Simulation summary

Within r²SCAN+rVV10, pseudowollastonite-type SrGeO3 in C2/c is found to have a density-of-states mass of the electrons of 0.45 mₑ, a density-of-states mass of the holes of 5.94 mₑ, an electrons' least distance to the next band, among the states near their edge of 1.27 eV, an electron mass in the lightest direction of 0.45 mₑ, an electron mass in the heaviest direction of 0.46 mₑ and a distance from the electrons' edge to the other spin's of 0.00 eV.

RbY2AgSe4 in Cmcm, no. 63 was studied in HSE, where its theoretical band gap equals 1.97 eV.

MnIr2 in Cm, no. 8 was studied in r²SCAN, where its volume equals 14.0 Å³ per atom.

Ni6B5 in Cmcm, no. 63 was studied in r²SCAN, where its volume equals 8.2 Å³ per atom.

Within r²SCAN, K3Pt10Si5 in R32, no. 155 is found to have a volume of 17.9 Å³ per atom.

Na2Lu4Si8PN17 in Cm, no. 8 was studied in r²SCAN, where its shear modulus equals 105 GPa and its Young's modulus equals 267 GPa.

Within r²SCAN, the (102) surface of MnB2 in Pnma is found to have a surface energy of 2.39 J/m².

Within r²SCAN, NbPt12Ga3 in P4/mmm, no. 123 is found to have a formation energy of -0.55 eV per atom.

Within r²SCAN, Sc5Si3 in P63/mcm (elements: metals) (remark: another defect is cheaper) is found to have an energy of the cheapest swap of two unlike atoms of 4.72 eV.

NbS in P-6m2, no. 187 was studied in r²SCAN, where its volume equals 15.6 Å³ per atom. Experiment gives it a volume of 15.55 Å³/atom (diffraction).

Within r²SCAN+rVV10, PuB2O6 in C2/c, no. 15 is found to have a bulk modulus of 48 GPa.

Within HSE, CdTe in P42/mnm is found to have a theoretical least direct gap of 1.69 eV. Measurements on CdTe (F-43m) find a band gap of 1.44 eV (298 K).

Within r²SCAN, La5Sc3Ti3O18 in P-1 is found to have a volume of 13.0 Å³ per atom.

CuReO4 in Fd-3m, no. 227 was studied in HSE, where its theoretical least direct gap equals 3.07 eV.

Within r²SCAN, a (0001)-oriented surface of Li2Y2Zr5N8 in P-3m1, no. 164 is found to have a surface energy of 0.60 J/m².

A (211)-oriented surface of BaPdGa6 in P4/mmm, no. 123 was studied in r²SCAN+rVV10, where its work function equals 3.64 eV.

Within r²SCAN, ReAu11Bi6Sb12Te6 in P-3, no. 147 is found to have a volume of 26.4 Å³ per atom.

Within r²SCAN+rVV10, a (0001)-oriented surface of Bi2Pd5Te6Br2 in P-3m1, no. 164 is found to have a surface energy of 0.12 J/m².

Within HSE, GaMoTe3 in P3, no. 143 is found to have a theoretical band gap of 1.43 eV.

Within r²SCAN, KTi6Sb8 in P6/mmm, no. 191 is found to have a mean surface energy of the equilibrium shape of 0.28 J/m², a share of the equilibrium shape on its main form of face of 74 %, a flatness of the equilibrium shape of 6, an elongation of the equilibrium shape of 1, a sphericity of the equilibrium shape of 0.57 and a formation energy of a 5 nm particle of -0.402 eV per atom.

(NH4)2Cd(NH3)2(C2O4)Cl2 in P-1, no. 2 was studied in HSE, where its theoretical band gap equals 4.99 eV.

Within r²SCAN+rVV10, Sc8Co2Ru in C2/m, no. 12 is found to have a bulk modulus of 87 GPa.

Within r²SCAN, ZrTiMnAl3 in P63mc, no. 186 is found to have a net magnetic moment of 0.00 μB per atom.

Within r²SCAN+rVV10, Li2H4TeO6 in P1, no. 1 is found to have a density of 3.75 g/cm³, an energy above competing phases of 19 meV/atom and a cohesive energy of 3.89 eV/atom.

Bi2CdO4 in P42/mbc, no. 135 was studied in r²SCAN+rVV10, where its formation energy equals -1.28 eV per atom.

A (101)-oriented surface of ordered KTa0.5Nb0.5O3 in P4mm, no. 99 was studied in r²SCAN, where its surface energy equals 1.21 J/m².

Mg2Sb4SiBr8 in P3m1, no. 156 was studied in r²SCAN+rVV10, where its volume equals 32.2 Å³ per atom.

Within r²SCAN, a (11-20)-oriented surface of TiBeGa in P63/mmc, no. 194 is found to have a surface energy of 2.18 J/m².

AlSn2I3Cl4 in P-3, no. 147 was studied in HSE06+D3, where its net magnetic moment equals 0.00 μB per atom.

Within HSE06 with spin-orbit coupling, CsRbPbS3 in P-1, no. 2 is found to have a theoretical band gap of 2.45 eV.

A (001)-oriented surface of CsKPd in Pnma, no. 62 was studied in r²SCAN, where its surface energy equals 0.21 J/m².

Mg3In2Sn3As8 in P-42m was studied in HSE, where its theoretical least direct gap equals 0.40 eV.